First-principles data

Q: What does rev-vdW-DF2 give for P2O3 (phosphorus trioxide) (space group Fd-3m, No. 227)?
A: The Voigt-Reuss-Hill Poisson ratio ν_VRH is 0.246, the longitudinal wave velocity of the polycrystalline aggregate is 2.645 km s⁻¹, the transverse elastic wave velocity in the polycrystal is 1.534 km s⁻¹ and the Debye temperature derived from elastic moduli is 198.7 K.

Task: estimate the CHGNet 0.3.0 (machine-learned potential) result for δ-vanadium nitride.
Answer: Voigt-Reuss-Hill Poisson ratio ν_VRH 0.473, longitudinal wave velocity of the polycrystalline aggregate 6.201 km s⁻¹, transverse elastic wave velocity in the polycrystal 1.413 km s⁻¹ and Debye temperature derived from elastic moduli 232.9 K
In experiments on it, the Debye temperature is 527 K (NaCl type, 298 K, diffraction, X-ray Debye-Waller factors). In experiments on VN (Fm-3m), the Poisson's ratio is 0.256 (film, VRH average of measured elastic constants).

Task: estimate the revPBE result for cubic calcium metasilicate perovskite.
Answer: Voigt-Reuss-Hill Poisson ratio ν_VRH 0.201, longitudinal wave velocity of the polycrystalline aggregate 9.770 km s⁻¹, transverse elastic wave velocity in the polycrystal 5.979 km s⁻¹ and Debye temperature derived from elastic moduli 923.8 K
Experiment gives CaSiO3 (wollastonite, P-1) a longitudinal speed of sound of 7.48 km/s, a transverse speed of sound of 4.26 km/s and a Debye temperature of 594 K (from elastic constants).

Task: estimate the PBEsol result for B1 cadmium selenide.
Answer: Voigt-Reuss-Hill Poisson ratio ν_VRH 0.314, longitudinal wave velocity of the polycrystalline aggregate 3.980 km s⁻¹, transverse elastic wave velocity in the polycrystal 2.073 km s⁻¹ and Debye temperature derived from elastic moduli 245.6 K
In the lab, CdSe (P63mc) shows a Poisson's ratio of 0.37, a longitudinal speed of sound of 3.86 km/s (single crystal, 300 K, piezoelectrically active mode), a transverse speed of sound of 1.54 km/s (300 K) and a Debye temperature of 180 K.

Task: estimate the WC result for BN (boron nitride) (space group Fm-3m, No. 225).
Answer: Voigt-Reuss-Hill Poisson ratio ν_VRH 0.154
As measured, BN (cubic, F-43m) has a Poisson's ratio of 0.15.

Q: What does PBEsol give for cubic Laves phase SrPd2 (space group Fd-3m, No. 227)?
A: The Voigt-Reuss-Hill Poisson ratio ν_VRH is 0.326, the longitudinal wave velocity of the polycrystalline aggregate is 4.171 km s⁻¹, the transverse elastic wave velocity in the polycrystal is 2.120 km s⁻¹ and the Debye temperature derived from elastic moduli is 262.2 K.

Q: What does PBEsol give for zinc-blende CdS (space group F-43m)?
A: The Voigt-Reuss-Hill Poisson ratio ν_VRH is 0.370, the longitudinal wave velocity of the polycrystalline aggregate is 4.207 km s⁻¹, the transverse elastic wave velocity in the polycrystal is 1.911 km s⁻¹ and the Debye temperature derived from elastic moduli is 220.6 K.
Experiment gives CdS (P63mc) a Poisson's ratio of 0.38, a longitudinal speed of sound of 4.47 km/s and a Debye temperature of 216 K (calorimetric, low-temperature limit, T = 0; Mn impurity present). Experiment gives CdS (wurtzite, P63mc) a transverse speed of sound of 1.84 km/s.

Task: estimate the LDA result for YGa3 (space group Pm-3m) (on the lattice of YAl3).
Answer: Voigt-Reuss-Hill Poisson ratio ν_VRH 0.262, longitudinal wave velocity of the polycrystalline aggregate 4.503 km s⁻¹, transverse elastic wave velocity in the polycrystal 2.556 km s⁻¹ and Debye temperature derived from elastic moduli 321.6 K

Task: estimate the r2SCAN result for Hf4C3N (space group Pm-3m, No. 221).
Answer: Voigt-Reuss-Hill Poisson ratio ν_VRH 0.186, longitudinal wave velocity of the polycrystalline aggregate 6.472 km s⁻¹, transverse elastic wave velocity in the polycrystal 4.018 km s⁻¹ and Debye temperature derived from elastic moduli 573.0 K

Task: estimate the LDA result for CsCl-type thallium iodide.
Answer: Voigt-Reuss-Hill Poisson ratio ν_VRH 0.316, longitudinal wave velocity of the polycrystalline aggregate 2.321 km s⁻¹, transverse elastic wave velocity in the polycrystal 1.204 km s⁻¹ and Debye temperature derived from elastic moduli 124.3 K
In the lab, TlI (Cmcm) shows a Debye temperature of 103 K (polycrystal, calorimetric, specific heat at 1.7-20 K).

Q: What does PBE give for strontium cobalt oxide (SrCo3O4) (space group Pm-3m, No. 221)?
A: The Voigt-Reuss-Hill Poisson ratio ν_VRH is 0.409, the longitudinal wave velocity of the polycrystalline aggregate is 5.484 km s⁻¹, the transverse elastic wave velocity in the polycrystal is 2.147 km s⁻¹ and the Debye temperature derived from elastic moduli is 318.5 K.

Q: What does PBEsol give for half-Heusler VNiAs (space group F-43m) (remark: doubtful)?
A: The Voigt-Reuss-Hill Poisson ratio ν_VRH is 0.378 and the longitudinal wave velocity of the polycrystalline aggregate is 5.443 km s⁻¹.

Task: estimate the PBEsol result for antifluorite potassium oxide.
Answer: Voigt-Reuss-Hill Poisson ratio ν_VRH 0.303, longitudinal wave velocity of the polycrystalline aggregate 4.527 km s⁻¹, transverse elastic wave velocity in the polycrystal 2.408 km s⁻¹ and Debye temperature derived from elastic moduli 289.0 K

Task: estimate the r2SCAN result for LaB6 (lanthanum hexaboride) (space group Pm-3m, No. 221).
Answer: Voigt-Reuss-Hill Poisson ratio ν_VRH 0.191, longitudinal wave velocity of the polycrystalline aggregate 8.806 km s⁻¹, transverse elastic wave velocity in the polycrystal 5.440 km s⁻¹ and Debye temperature derived from elastic moduli 823.0 K
Measurements on it find a Poisson's ratio of 0.2 and a Debye temperature of 396 K.

Q: What does PBE give for diamond-cubic germanium?
A: The Voigt-Reuss-Hill Poisson ratio ν_VRH is 0.205, the Vickers hardness HV from an empirical formula is 6.648 GPa, the longitudinal wave velocity of the polycrystalline aggregate is 4.858 km s⁻¹, the transverse elastic wave velocity in the polycrystal is 2.959 km s⁻¹ and the Debye temperature derived from elastic moduli is 337.4 K.
In the lab, it shows a Poisson's ratio of 0.278 (close to -s12/s11, cube-axis value), a microindentation hardness of 7.644 GPa, a longitudinal speed of sound of 5400 m/s, a transverse speed of sound of 3.1 km/s (293 K) and a Debye temperature of 360 K (diamond type).

Task: estimate the LAK result for alpha-tin.
Answer: Voigt-Reuss-Hill Poisson ratio ν_VRH 0.229, Vickers hardness HV from an empirical formula 3.556 GPa, longitudinal wave velocity of the polycrystalline aggregate 3.595 km s⁻¹, transverse elastic wave velocity in the polycrystal 2.132 km s⁻¹ and Debye temperature derived from elastic moduli 209.0 K
As measured, it has a Debye temperature of 210 K (gray). As measured, Sn (I41/amd) has a Vickers hardness of 7.2 kgf/mm² (polycrystal, 99.8% Sn, cast), a longitudinal speed of sound of 3400 m/s (298 K, approximate typical value) and a transverse speed of sound of 1.67 km/s (298 K). As measured, Sn (beta (white tin), I41/amd) has a Poisson's ratio of 0.33.

Q: What does PBE give for sylvite (potassium chloride)?
A: The Voigt-Reuss-Hill Poisson ratio ν_VRH is 0.259, the longitudinal wave velocity of the polycrystalline aggregate is 3.882 km s⁻¹, the transverse elastic wave velocity in the polycrystal is 2.216 km s⁻¹ and the Debye temperature derived from elastic moduli is 229.8 K.
Measurements on it find a Poisson's ratio of 0.29 (rocksalt), a longitudinal speed of sound of 3.93 km/s (from the elastic moduli and density), a transverse speed of sound of 2.17 km/s (from the shear modulus and density) and a Debye temperature of 227 K (from elastic constants at ordinary temperatures).

Task: estimate the BLYP result for ScAs (space group Fm-3m) (on the lattice of YAs).
Answer: Voigt-Reuss-Hill Poisson ratio ν_VRH 0.159, longitudinal wave velocity of the polycrystalline aggregate 4.346 km s⁻¹, transverse elastic wave velocity in the polycrystal 2.767 km s⁻¹ and Debye temperature derived from elastic moduli 306.0 K

Q: What does rev-vdW-DF2 give for rock-salt InN (space group Fm-3m)?
A: The Voigt-Reuss-Hill Poisson ratio ν_VRH is 0.246, the longitudinal wave velocity of the polycrystalline aggregate is 5.982 km s⁻¹, the transverse elastic wave velocity in the polycrystal is 3.470 km s⁻¹ and the Debye temperature derived from elastic moduli is 486.4 K.
When InN (wurtzite, P63mc) is measured, the Debye temperature is 660 K (calorimetric, calorimetry).

Q: What does PBE give for CsSe2O6 (space group Fd-3m, No. 227)?
A: The Voigt-Reuss-Hill Poisson ratio ν_VRH is 0.201, the longitudinal wave velocity of the polycrystalline aggregate is 6.461 km s⁻¹, the transverse elastic wave velocity in the polycrystal is 3.952 km s⁻¹ and the Debye temperature derived from elastic moduli is 543.1 K.

Q: What does PBEsol+D3 give for cubic perovskite cesium cadmium bromide?
A: The Voigt-Reuss-Hill Poisson ratio ν_VRH is 0.294, the longitudinal wave velocity of the polycrystalline aggregate is 3.355 km s⁻¹, the transverse elastic wave velocity in the polycrystal is 1.813 km s⁻¹ and the Debye temperature derived from elastic moduli is 188.9 K.

Q: What does PBE give for cubic BaZrO3 (space group Pm-3m)?
A: The Voigt-Reuss-Hill Poisson ratio ν_VRH is 0.238, the longitudinal wave velocity of the polycrystalline aggregate is 6.772 km s⁻¹, the transverse elastic wave velocity in the polycrystal is 3.970 km s⁻¹ and the Debye temperature derived from elastic moduli is 527.4 K.
In experiments on it, the Poisson's ratio is 0.237 (polycrystal, 96% dense, 298 K) and the Debye temperature is 544 K (from elastic constants, ultrasonic pulse echo).

Task: estimate the r2SCAN+D3(BJ) result for cubic indium phosphide (space group F-43m, No. 216).
Answer: Voigt-Reuss-Hill Poisson ratio ν_VRH 0.284, Vickers hardness HV from an empirical formula 5.271 GPa, longitudinal wave velocity of the polycrystalline aggregate 4.924 km s⁻¹, transverse elastic wave velocity in the polycrystal 2.705 km s⁻¹ and Debye temperature derived from elastic moduli 305.5 K
Experiment gives it a Poisson's ratio of 0.37 (zincblende, single crystal, 300 K, stress and strain within (111) plane, derived from measured elastic constants, ultrasound velocity), a Knoop hardness of 4.51 GPa, a longitudinal speed of sound of 5.13 km/s, a transverse speed of sound of 3.1 km/s and a Debye temperature of 420 K (zincblende, 273 K, calorimetric).

Task: estimate the PBEsol result for cubic perovskite lead zirconate.
Answer: Voigt-Reuss-Hill Poisson ratio ν_VRH 0.289, longitudinal wave velocity of the polycrystalline aggregate 5.886 km s⁻¹, transverse elastic wave velocity in the polycrystal 3.206 km s⁻¹ and Debye temperature derived from elastic moduli 438.7 K

Q: What does PBEsol give for C (carbon) (space group Fd-3m, No. 227)?
A: The Voigt-Reuss-Hill Poisson ratio ν_VRH is 0.079, the Vickers hardness HV from an empirical formula is 79.65 GPa, the longitudinal wave velocity of the polycrystalline aggregate is 18.03 km s⁻¹, the transverse elastic wave velocity in the polycrystal is 12.19 km s⁻¹ and the Debye temperature derived from elastic moduli is 2228 K.
As measured, C (Fd-3m) has a Poisson's ratio of 0.07 (diamond, CVD), a hardness of 8000 kgf/mm² (diamond), a longitudinal speed of sound of 18000 m/s, or 18 km/s (diamond), a transverse speed of sound of 12.3 km/s (diamond, derived from measured elastic constants) and a Debye temperature of 2230 K (compiled low-temperature limit).

Q: What does PBEsol give for SnNF (space group F-43m, No. 216)?
A: The Voigt-Reuss-Hill Poisson ratio ν_VRH is 0.286, the longitudinal wave velocity of the polycrystalline aggregate is 6.118 km s⁻¹, the transverse elastic wave velocity in the polycrystal is 3.350 km s⁻¹ and the Debye temperature derived from elastic moduli is 487.1 K.

Task: estimate the PBE result for TlCaCl3 (space group Pm-3m).
Answer: Voigt-Reuss-Hill Poisson ratio ν_VRH 0.302, longitudinal wave velocity of the polycrystalline aggregate 3.309 km s⁻¹, transverse elastic wave velocity in the polycrystal 1.764 km s⁻¹ and Debye temperature derived from elastic moduli 185.9 K

Q: What does PBE give for zinc blende ZnTe?
A: The Voigt-Reuss-Hill Poisson ratio ν_VRH is 0.281, the longitudinal wave velocity of the polycrystalline aggregate is 3.664 km s⁻¹, the transverse elastic wave velocity in the polycrystal is 2.022 km s⁻¹ and the Debye temperature derived from elastic moduli is 217.1 K.
In experiments on it, the Poisson's ratio is 0.3 (isotropic average of measured elastic constants), the longitudinal speed of sound is 3.8 km/s (298 K) and the Debye temperature is 223 K.

Q: What does PBE give for RbSnBr3 (rubidium tin bromide) (space group Pm-3m, No. 221)?
A: The Voigt-Reuss-Hill Poisson ratio ν_VRH is 0.319, the longitudinal wave velocity of the polycrystalline aggregate is 2.881 km s⁻¹, the transverse elastic wave velocity in the polycrystal is 1.487 km s⁻¹ and the Debye temperature derived from elastic moduli is 144.5 K.

Task: estimate the PBE result for Cr (chromium) (space group Im-3m, No. 229).
Answer: Voigt-Reuss-Hill Poisson ratio ν_VRH 0.296, longitudinal wave velocity of the polycrystalline aggregate 7.637 km s⁻¹, transverse elastic wave velocity in the polycrystal 4.109 km s⁻¹ and Debye temperature derived from elastic moduli 604.0 K
Experiment gives it a Poisson's ratio of 0.213 (bcc, polycrystal), a longitudinal speed of sound of 6.6 km/s (ultrasonic), a transverse speed of sound of 3999 m/s, or 3.999 km/s (bcc, polycrystal) and a Debye temperature of 630 K (calorimetric, low-temperature limit).

Task: estimate the PBEsol result for the Au-Sn compound Au3Sn (space group Pm-3m, No. 221).
Answer: Voigt-Reuss-Hill Poisson ratio ν_VRH 0.478 and longitudinal wave velocity of the polycrystalline aggregate 2.920 km s⁻¹

Q: What does r2SCAN give for the Ba-Al compound BaAl2 (space group Fd-3m, No. 227) (on the lattice of CaAl2)?
A: The Voigt-Reuss-Hill Poisson ratio ν_VRH is 0.248, the longitudinal wave velocity of the polycrystalline aggregate is 5.693 km s⁻¹, the transverse elastic wave velocity in the polycrystal is 3.294 km s⁻¹ and the Debye temperature derived from elastic moduli is 393.2 K.